DFT results

HfS3 (space group P21/m), +1% uniaxial strain along [100] by rVV10 -> average volume per atom 21.2 Å³ per atom
GaAlP2 (space group P-4m2), -1.6% biaxial strain in the (110) plane by r2SCAN -> average volume per atom 20.0 Å³ per atom
Ni2VSi2 (space group No. 139) by r²SCAN+rVV10 -> average volume per atom 12.2 Å³ per atom
indium antimonate (InSbO4) (space group No. 82) by PBEsol (remark: doubtful: it relaxed to a cell whose proportions differ from the given one's by over 8%) -> average volume per atom 21.9 Å³ per atom
rock-salt CaSe (space group Fm-3m) by r2SCAN -> average volume per atom 26.2 Å³ per atom
Cu7Ge (space group No. 225) by PBEsol -> average volume per atom 11.7 Å³ per atom
Sn6STe5 (space group No. 164) by LDA -> average volume per atom 29.1 Å³ per atom
MnCo (space group No. 221) by r2SCAN -> average volume per atom 11.5 Å³ per atom
L12 Co3Ta, +1.5% equibiaxial strain in (001) by vdW-DF3-opt1 -> average volume per atom 11.8 Å³ per atom; vs measured: unstrained Co3Ta (Pm-3m): volume 12.36 Å³/atom (diffraction)
Mo4W3Ta (space group No. 25) by PBEsol -> average volume per atom 16.0 Å³ per atom
magnesium telluride (MgTe) (space group No. 225) by PBEsol -> average volume per atom 25.8 Å³ per atom; vs measured: MgTe (P63mc): volume 33.00 Å³/atom (diffraction)
Au3Pt (space group No. 123) by HISS -> average volume per atom 16.8 Å³ per atom